Calculated properties

crystal, space group, case, theory, remark, volume [Å³/atom], experiment
Y2H2SeS3, Pm, -1.5% uniaxial strain along [010], r2SCAN+D3(BJ), -, 22, -
CsPbBiCl6, #149, -, PBEsol, -, 38, -
Ni3Pd3In2Sn4, Imm2, -, r²SCAN, -, 19, -
chalcopyrite AgAlSe2, -, -, PBEsol, -, 24, volume = 23.83 Å³/atom (diffraction)
InAl2P3, #119, "ε_[001] = +1%, uniaxial", PBEsol, -, 22, -
Ge3Si6C, #8, -, HISS, -, 18, -
TaAgCu4, #216, -, r2SCAN+SOC, -, 13, -
BaCaScTaO6, #216, -, r2SCAN+D3(BJ)-ATM, -, 13, -
Mn2OsSi, F-43m, -, HISS, not the ground state, 14, -
BaInGa3, I-4m2, -, r²SCAN, -, 24, -
ZrW3S7Se, #156, -, r2SCAN+rVV10+SOC, -, 19, -
MgCd3S3Se, #156, 3 GPa, r²SCAN, -, 24, -
La2O2ClI, #99, -, HSE06, -, 24, -
ErAl2, #191, -, r²SCAN, -, 20, -
LaCo2Ag, #123, -, PBEsol, -, 16, -
CrSi, #198, -, HSE12s, -, 12, volume = 12.33 Å³/atom (diffraction)
LuCo2Ge2, #139, -, r²SCAN, -, 15, -
Mn2PtSn, #216, -, PBEsol, not the ground state, 15, -
InGa2AlAs4, Amm2, -, AM05, -, 24, -
LuSeF, #129, -, PET-MAD-S 1.6 (machine-learned potential), -, 17, -
Sc2Se3, #70, -, r²SCAN, -, 24, -
Cs2Sn2Br5I, #38, -, PBEsol, -, 39, -
Zn5SnSi, #123, -, r²SCAN, -, 17, -
ZrS, #129, -, PET-MAD-S 1.6 (machine-learned potential), doubtful: it relaxed to a cell whose proportions differ from the given one's by over 8%, 19, volume = 19.88 Å³/atom (diffraction)